First-principles data

Within PBE+U, the barium bismuth chromium oxide BaBi2Cr2O7 in C2, monoclinic is found to have a largest atomic spin magnetic moment of 2.850 Bohr magnetons.
Within PBE, FeCr2CSn in P4/mmm, tetragonal is found to have an atomic volume of 12.2 Å^3/atom.
Within EAM (force field), CoPtAl2 intermetallic in P3m1, trigonal (remark: doubtful: it relaxed to a cell whose proportions differ from the given one's by over 8%) is found to have an atomic volume of 14.7 Å^3/atom.
Within PBEsol, the sodium manganese arsenide NaMnAs in P4/nmm, tetragonal (-2.4% biaxial strain in the (110) plane) is found to have a relative change in the (110) interplanar spacing of 1.206 %.
Within LDA, Heusler AuCuZn2 in Fm-3m is found to have a density of states N(E) averaged over approximately EF ± 0.2 eV of 0.245 states/eV per atom and a mean Fermi velocity ⟨vF⟩ of 13.60 10⁵ m/s.
SbSeI in Pnma (+0.5% uniaxial strain along [100]) was studied in PBE+D3(BJ), where its strain energy Es equals 0.056 meV per atom and its longitudinal stress in uniaxial tension (+) or compression (−) equals 0.140 GPa.
Within PBEsol, CeC3O6H3 in R3m, rhombohedral (-1% biaxial strain in the (0001) plane) is found to have an a-axis lattice constant of 10.54 Å, a cell length c of 4.086 Å, a D_calc of 3.485 g/cm3, an average nearest-neighbour interatomic distance of 1.286 Å, a min. C–1NN distance of 1.112 Å and a d_max from C to its first coordination shell of 1.112 Å. When unstrained CeC3O6H3 (R3m) is measured, a = 10.706, c = 4.12 Å (296 K, diffraction).
Within LDA, Hf5N5O2 in C2/m, monoclinic (-1.5% uniaxial strain along [010]) is found to have a density of states N(E) averaged over approximately EF ± 0.4 eV of 0.115 states/eV per atom.
Within WC, CaGa2 in Imma is found to have a density of states N(E) averaged over approximately EF ± 0.2 eV of 0.315 states/eV per atom.
AlNa3SiSe in Ima2, orthorhombic was studied in SevenNet-0+D3(BJ) (machine-learned potential), where its ΔHf equals -0.43 eV atom⁻¹.
B12PbSn in P4/mmm, tetragonal was studied in PBE (remark: doubtful), where its electron effective mass equals 0.27 mₑ.
Within PBE+D3, ordered InSe0.5S0.5 in Pmn21, orthorhombic is found to have an orientationally averaged effective hole mass (harmonic average) of 0.550 mₑ.